BaFe2P2 (I4/mmm): calculated and measured properties

### Volume
| source | value | notes |
|---|---|---|
| PET-OMAD-S (machine-learned potential) | 17.26 Å³/atom | calculated |
| revPBE | 18.37 Å³/atom | calculated |
| PET-MAD-S 1.6 (machine-learned potential) | 17.97 Å³/atom | calculated |
| DFT-r2SCAN | 19.29 Å³/atom | calculated |
| DFT-PBE | 17.93 Å³/atom | calculated |
| rev-vdW-DF2 | 17.95 Å³/atom | calculated |
| DFT-PBEsol | 17.2 Å³/atom | calculated |
| PET-OMat-S (machine-learned potential) | 18.1 Å³/atom | calculated |
| SevenNet-0 (machine-learned potential) | 18.04 Å³/atom | calculated |
| RPBE | 18.43 Å³/atom | calculated |
| SevenNet-l3i5 (machine-learned potential) | 18.1 Å³/atom | calculated |
| DFT (LDA) | 16.91 Å³/atom | calculated |
| expt. | 18.35 Å³/atom | diffraction |

### Lattice constant c
| source | value | notes |
|---|---|---|
| DFT-PBEsol | 12.07 Å | calculated |
| expt. | 12.422 Å | single crystal, single-crystal X-ray diffraction |
| expt. | 12.442 Å | - |

### Lattice constant a
| source | value | notes |
|---|---|---|
| DFT-PBEsol | 3.774 Å | calculated |
| expt. | 3.84 Å | diffraction |